Simulation summary

DFT (r2SCAN) gives Ni3MnGe2 [#194] an average volume per atom of 12 A^3/atom. r2SCANh predicts that Au2BaS2 [#141] has an average volume per atom of 27 A^3/atom. As measured, it has a volume of 26.10 Å³/atom (293 K, diffraction). DFT (r2SCAN) gives Ga4CoSm [#63] an average volume per atom of 17 A^3/atom. As measured, it has a volume of 17.32 Å³/atom (293 K, diffraction). DFT (r2SCAN) predicts that Cr2LiB6 [#191] has an average volume per atom of 8 A^3/atom.